Experimentally, unstrained Pd3Fe (phase not stated) has a saturation moment per atom of 1.09 μB (atomically ordered, extrapolated to 0 K and infinite field, magnetic induction). According to LDA, Pd3Fe [Pm-3m] (cell parameters taken from Ni3Fe) has a net spin moment of 0.9 μB/atom.
According to PBEsol, sudburyite (palladium antimonide) has a (ρλ)_ab of 10.07 10⁻¹⁶ Ω m² and a bulk resistivity × MFP, c direction of 10.31 10⁻¹⁶ Ω m².
According to LDA, Sc2In3AlN6 [Pm] has an electron effective mass of 0.47 m0.
At the PBE0@PBE level, Sr2YTaF12 [C222] shows a calculated VBM–CBM gap of 7.9 eV.
At the vdW-DF level, BaMg14Ga [Amm2] (-0.5% (010) biaxial strain) shows a density of electronic states g(E) within roughly 0.4 eV on either side of the Fermi level of 0.458 states/eV per atom.
According to MACE-MPA-0 (machine-learned potential), Na4CuPdF8 [P-1] (+1.6% biaxial strain in the (100) plane, other dimensions held) has an elastic strain energy of 1.680 meV/atom and an average in-plane stress (tensile positive) of 1.173 GPa.
At the LAK level, a sheet of MnBiSbSe4 (remark: doubtful) shows an ionization potential of 5.1 eV.
At the PBEsol level, BaZrGe2 [Pmn2_1] (+1% [010] uniaxial strain) shows a calculated VBM–CBM gap of 0.0 eV.
According to LDA, AuBiAsBr [R3m] (-1.6% [1-100] uniaxial strain) has a density of electronic states g(E) within roughly 0.2 eV on either side of the Fermi level of 0.128 states/eV per atom.
At the r2SCAN level, In2AlN2As [P3m1] shows a lowest zone-centre optic mode frequency (negative when imaginary) of 31.35 cm^-1.
According to PBE, cristobalite-like boron arsenate (remark: without LO-TO splitting) has an ω_max(Γ) of 925 cm^-1.
According to PBEsol, HfSn2SiO8 [Cmmm] (+3% (001) biaxial strain) has a lowest zone-centre optic mode frequency (negative when imaginary) of 110.5 cm^-1, a mean high-frequency relative permittivity of 4.479 and a long-wavelength refractive index n_∞ averaged over polarisation directions of 2.116.
According to PBE+D3, Al6P5As [P3m1] has an electron effective mass of 0.33 m0.
According to PBE, TaWN2 [P3m1] has a calculated density of 15.49 g cm⁻³, an avg. NN distance r_NN of 2.210 Å, a lattice parameter along the a axis of 2.882 Å, a c-axis lattice parameter of 23.41 Å and a mean Ta-site bond distance (CN = 6) of 2.232 Å.
At the r2SCAN level, NbCu5 [R-3c] shows a density of electronic states g(E) within roughly 0.4 eV on either side of the Fermi level of 0.540 states/eV per atom.
At the PBE level, SnSi4Ge5 [Cm] (+1.2% biaxial strain in the (010) plane) shows an elastic strain energy of 3.157 meV/atom and an average in-plane stress (tensile positive) of 1.820 GPa.
At the HSE06@PBE level, AgLiSb2F12 [R-3m] (P = 10 GPa) shows a calculated VBM–CBM gap of 3.6 eV.
According to PBE+D3(BJ)+SOC, a sheet of InS (remark: doubtful) has a direction-averaged hole mass m_h (harmonic mean) of 4.458 m0.
Experimentally, unstrained SiC (F-43m) has a volume of 10.35 Å³/atom (diffraction). At the PBE level, 3C-silicon carbide [F-43m] (-3% (111) biaxial strain) shows a V/N of 10 Å³/atom.
As measured, unstrained SiO2 (phase not stated) has a band gap of 9.0 eV (300 K). At the PBEsol level, SiO2 [P6222] (+3% shear strain between [11-20] and [1-100]) shows a calculated VBM–CBM gap of 5.4 eV.
At the PBEsol level, wurtzite aluminium phosphide (+2% [11-20] uniaxial strain) (remark: without LO-TO splitting) shows an ω_max(Γ) of 428 cm^-1.
At the SevenNet-l3i5+D3(BJ) (machine-learned potential) level, KLaZr2O6 [Amm2] (remark: without LO-TO splitting) shows an ω_max(Γ) of 744 cm^-1.
At the LDA level, ScIn2GaO6 [R3] (-2% uniaxial strain along [1-100]) shows a calculated VBM–CBM gap of 2.4 eV.
According to PBE, Pt6FeNi7 [P4/mmm] has a ΔH_f of 0.0 eV/atom.
According to MACE-MPA-0 (machine-learned potential), CoAgCu2 [P6/mmm] has a bulk modulus B of 88 GPa.
At the LAK level, AgIn2N [P4/mmm] shows a density of states at the Fermi energy of 0.360 states/eV per atom.
According to SCAN, Al4Sb3P [P-43m] (P-42m ordering) has a calculated VBM–CBM gap of 1.1 eV.
Experimentally, CaSi (Cmcm) has a = 4.59, b = 10.795, c = 3.91 Å (diffraction, on the paper's own axes). Experimentally, unstrained CaSi (orthorhombic, Cmcm) has a density of 2.32 g/cm³. According to PBE, CrB-type CaSi [Cmcm] (-2% uniaxial strain along [010]) has a lattice parameter along the a axis of 4.569 Å, a length of lattice vector b of 10.55 Å, a c-axis lattice parameter of 3.916 Å, a calculated density of 2.399 g cm⁻³, an avg. NN distance r_NN of 2.762 Å and a minimum first-shell distance around Ca of 3.073 Å.
At the SCAN level, Mg3Cd [Pm-3m] (+1.6% [001] uniaxial strain) shows a density of electronic states g(E) within roughly 0.2 eV on either side of the Fermi level of 0.389 states/eV per atom and an average Fermi velocity of 10.50 10⁵ m/s.
According to PBE, germanium (Ge) [I4/mmm] has a lowest zone-centre optic mode frequency (negative when imaginary) of 70.82 cm^-1.
According to r2SCAN, NaLiI2O6 [Pc] (remark: doubtful: it includes the strain energy of another functional's geometry) has a ΔH_f of -0.8 eV/atom.
According to GFN1-xTB (tight binding), Ga3P2As [P3m1] has a V/N of 23 Å³/atom.